Task: estimate the r2SCAN+rVV10 result for Na2BiCuCl6 (space group R3).
Answer: mean atomic volume 25.2 Å³ per atom

Task: estimate the r2SCAN+rVV10 result for Cd2Cl3I3Pb (space group R3, #146).
Answer: mean atomic volume 34.8 Å³ per atom

Q: What does r2SCAN+rVV10 give for CsHgSbSe3 (space group Cmc21)?
A: The mean atomic volume is 31.7 Å³ per atom.

Q: What does rev-vdW-DF2 give for Lu2O2IBr (space group Pmm2)?
A: The mean atomic volume is 24.2 Å³ per atom.

Task: estimate the DFT-r2SCAN result for Mg3Sn (space group I4/mmm, #139).
Answer: mean atomic volume 22.4 Å³ per atom

Q: What does DFT-HSE06 give for CaFPZn (space group P4/nmm, #129)?
A: The mean atomic volume is 16.6 Å³ per atom.

Q: What does DFT-r2SCAN give for AsBCd3O3 (space group P6_3/mmc, #194)?
A: The mean atomic volume is 15.1 Å³ per atom.

Task: estimate the DFT-r2SCAN result for half-Heusler HfPtSn.
Answer: mean atomic volume 21.3 Å³ per atom
In experiments on it, the volume is 20.94 Å³/atom (diffraction).

Task: estimate the DFT-PBE result for CuHfInS3 (space group Cmcm, #63).
Answer: mean atomic volume 21.4 Å³ per atom

Q: What does r2SCAN+rVV10 give for CsO4STl (space group P-3m1, #164)?
A: The mean atomic volume is 18.5 Å³ per atom.

Q: What does DFT-r2SCAN give for KPdSn (space group P4/nmm, #129)?
A: The mean atomic volume is 29.7 Å³ per atom.

Task: estimate the DFT-r2SCAN result for 413 MAX phase AlN3Ti4.
Answer: mean atomic volume 11.2 Å³ per atom
In the lab, AlN3Ti4 (P63/mmc) shows a volume of 11.33 Å³/atom (diffraction).

Q: What does r2SCAN+rVV10 give for Cl12SrTa2 (space group P-4, #81)?
A: The mean atomic volume is 27.9 Å³ per atom.

Task: estimate the vdW-DF3-opt2 result for cubic KCdF3 (space group Pm-3m).
Answer: mean atomic volume 17.0 Å³ per atom
As measured, KCdF3 (Pnma) has a volume of 16.13 Å³/atom (diffraction).

Task: estimate the DFT-r2SCAN result for F8HfLi2Sr (space group I-4, #82).
Answer: mean atomic volume 12.1 Å³ per atom

Task: estimate the r2SCAN+rVV10 result for Ge3La5N (space group P6_3/mcm, #193).
Answer: mean atomic volume 26.3 Å³ per atom